Computed values

Within r2SCAN, Zn16Pr2Li (R3m) is found to have a volume per atom of 16.1 Å^3/atom.
Within r2SCAN+U, Cu8Sr15BaO24 (C2) is found to have a bulk modulus B of 107 GPa.
Cu2EuO4 (I41/a) was studied in r2SCAN, where its net magnetic moment μ equals 1.00 Bohr magnetons per atom.
Zr5SiSb3 (P63/mcm) was studied in r2SCAN, where its modulus of rigidity equals 74 GPa and its Young's modulus E equals 185 GPa.
In3Cu3O8 (P21/c) was studied in r2SCAN, where its modulus of rigidity equals 56 GPa and its Young's modulus E equals 149 GPa.
Within HSE06, Ti2SrBaO6 (I4mm) is found to have a net magnetic moment μ of 0.00 Bohr magnetons per atom.
ZnPdBa (P21/m) (spin-unpolarized) was studied in r2SCAN, where its crystallographic density Dx equals 6.67 g/cc, its crystal binding energy relative to isolated atoms equals 3.05 eV/atom and its DOS at EF equals 0.481 per eV per atom.
Ti2ZrO (Cc) was studied in r2SCAN, where its volume per atom equals 15.1 Å^3/atom. In the lab, Ti2ZrO (Cmmm) shows a volume of 15.04 Å³/atom (diffraction).
Within derived from a search for surface states (r2SCAN), cristobalite-like BPO4 is found to have a fraction of the bulk semilocal band gap retained at the surface of 81 %.
Within r2SCAN+rVV10, SnZr3C (Cmcm) is found to have a degree of elongation of the equilibrium particle shape of 1.01, a flatness of the crystal's equilibrium form of 1.15, a fraction of the Wulff shape covered by the predominant {hkl} family of 31 %, a mean specific surface energy of the Wulff polyhedron of 2.01 J/m2, an E_form (5 nm NP) of -0.516 eV/atom and a Wulff shape sphericity Ψ of 0.93.
The (010) facet of Ta3Ti2B6 (Cmmm) was studied in the study of adsorption in BEEF-vdW (on RPBE's structures), where its BEEF-vdW ensemble uncertainty in the O adsorption energy equals 0.21 eV.
TiZrCa2Ge2O10 (P-1) was studied in HSE06, where its theoretical minimum direct energy gap equals 5.10 eV.
Within r2SCAN+rVV10, ZnEr2S4 (Fd-3m) (remark: 4f levels left out) is found to have a theoretical energy gap of 1.05 eV.
Al2Co3Si3O12 (Ia-3d) was studied in r2SCAN+U, where its volume per atom equals 9.4 Å^3/atom. In the lab, Al2Co3Si3O12 (Ia-3d) shows a volume of 9.40 Å³/atom (diffraction).
Within r2SCAN, the (001) facet of Fe7Ta2 (Fmmm) is found to have a WF of 4.66 eV.
TbTaO4 (P2/c) was studied in r2SCAN, where its formation enthalpy equals -3.58 eV/atom.
Within r2SCAN, Al4V2Hf (I4/mmm) is found to have a crystallographic density Dx of 5.83 g/cc, a crystal binding energy relative to isolated atoms of 4.72 eV/atom and a DOS at EF of 0.25 per eV per atom.
Ga2Hg5Se8 (I-4m2) was studied in HSE06, where its theoretical energy gap equals 0.90 eV.
Within r2SCAN+rVV10, the (100) facet of AuLa4Te3 (Pm-3m) is found to have an E_surf of 0.63 J/m2.
The (011) facet of InHf3N (Cmcm) was studied in r2SCAN, where its E_surf equals 1.83 J/m2.
Within HSE06, Cs2Te3 (Immm) is found to have a theoretical energy gap of 1.34 eV.
W8Ba7TlO32 (I-4) was studied in B3LYP, where its theoretical energy gap equals 1.29 eV.
Within r2SCAN+U+rVV10, Cr8Mg3BiF48 (P1) is found to have a crystallographic density Dx of 3.63 g/cc and an E_hull (compound itself excluded from the hull) of 25 meV per atom.
Within the study of a defect (r2SCAN, along one configuration coordinate), B_Si in CdMgSi2As4 (I-4) is found to have a total Huang-Rhys (HR) factor of the defect centre of 4.1 and an acceptor-related photoluminescence bandwidth (room temperature) of 0.22 eV.
Ga3Zr (I4/mmm) was studied in r2SCAN, where its bulk modulus B equals 108 GPa.
InTm3N (Pm-3m) was studied in r2SCAN, where its bulk modulus B equals 102 GPa.
Within r2SCAN, against HSE06's band edges, Pb_Se in chalcopyrite CuBSe2 is found to have a donor level below the CBM of 1.67 eV, an acceptor ionization energy ΔEA from the valence band edge of 1.52 eV and an energy separation between the deepest defect level and the nearest band edge of 0.87 eV.
Within r2SCAN, ZnNi2La2 (Immm) is found to have a modulus of rigidity of 20 GPa and a Young's modulus E of 54 GPa.
Within r2SCAN, breyite (CaSiO3) is found to have a crystallographic density Dx of 3.08 g/cc, an E_hull (compound itself excluded from the hull) of 14 meV per atom and a crystal binding energy relative to isolated atoms of 6.32 eV/atom. Experiment gives it a density of 2.909 g/cm³ (wollastonite, at STP).
Within r2SCAN, the (01-18) facet of AlZn4 (R-3m) is found to have an E_surf of 0.67 J/m2.
The (10-2) surface of Hf3C2O (C2/m) was studied in PBEsol, where its E_surf equals 1.91 J/m2.
ScZrSb (I4/mmm) (no spin) was studied in r2SCAN, where its theoretical energy gap equals 0.00 eV.